Task: estimate the r²SCAN+rVV10 result for ScAlCO (P-3m1, trigonal).
Answer: computed band gap 1.30 eV

Q: What does HSE06 give for Na2AuP (P63/mmc, hexagonal)?
A: The computed band gap is 0.00 eV.

Q: What does an optimally tuned hybrid with spin-orbit coupling give for tetragonal scheelite bismuth vanadate (I41/a, tetragonal)?
A: The computed band gap is 3.18 eV.

Task: estimate the r²SCAN+rVV10 result for ordered BiOI0.5Cl0.5 (P4mm, tetragonal).
Answer: computed band gap 1.87 eV
Measurements on BiOI0.5Cl0.5 (alloy, P4/nmm) find a band gap of 1.86 eV (optical absorption edge).